Computed values

spinel zinc iron oxide (space group Fd-3m) / r2SCAN meta-GGA / stiffness matrix element C33: 251 GPa / stiffness matrix element C44: 91.3 GPa / stiffness matrix element C66: 91.3 GPa; vs observed: C44 = 75.9 GPa (single crystal, 0 K, ultrasound velocity)
tetragonal dysprosium orthovanadate (DyVO4) (space group I4_1/amd) / revPBE / stiffness matrix element C33: 283 GPa / stiffness matrix element C44: 43.4 GPa / stiffness matrix element C66: 18.9 GPa; vs observed: C66 = 15 GPa
bromargyrite (silver monobromide) / PBE0 / stiffness matrix element C33: 55.1 GPa / stiffness matrix element C44: 8.2 GPa / stiffness matrix element C66: 8.2 GPa; vs observed: C44 = 7.3 GPa (single crystal, 298 K)
rocksalt yttrium monosulphide (space group Fm-3m) / RPBE / stiffness matrix element C33: 209 GPa / stiffness matrix element C44: 21.9 GPa / stiffness matrix element C66: 21.9 GPa; vs observed: C44 = 30 GPa
CuCrO2 (space group R-3m) / DFT (PBE) / stiffness matrix element C33: 442 GPa / stiffness matrix element C44: 32.8 GPa / stiffness matrix element C66: 60.8 GPa; vs observed: C33 = 470 GPa (experimental value quoted from Aktas et al.)
alpha-As2Te3 (space group C2/m) / SCAN / stiffness matrix element C33: 36.8 GPa / stiffness matrix element C44: 31.3 GPa / stiffness matrix element C66: 7.7 GPa
AlB2-type scandium diboride / RPBE / stiffness matrix element C33: 359 GPa / stiffness matrix element C44: 174 GPa / stiffness matrix element C66: 216 GPa
C15 CaAl2 / HSE06 hybrid DFT / stiffness matrix element C33: 118 GPa / stiffness matrix element C44: 41.9 GPa / stiffness matrix element C66: 41.9 GPa
gamma-trigermanium tetranitride (space group Fd-3m) / optB88-vdW / stiffness matrix element C33: 348 GPa / stiffness matrix element C44: 215 GPa / stiffness matrix element C66: 215 GPa
cubic GaV4S8 / revPBE / stiffness matrix element C33: 114 GPa / stiffness matrix element C44: 49.7 GPa / stiffness matrix element C66: 49.7 GPa
cubic barium boride (BaB6) (space group Pm-3m) / r²SCAN0 / stiffness matrix element C33: 414 GPa / stiffness matrix element C44: 120 GPa / stiffness matrix element C66: 120 GPa
chalcopyrite copper indium selenide (space group I-42d) / r²SCAN+rVV10 / stiffness matrix element C33: 83.1 GPa / stiffness matrix element C44: 33.0 GPa / stiffness matrix element C66: 32.5 GPa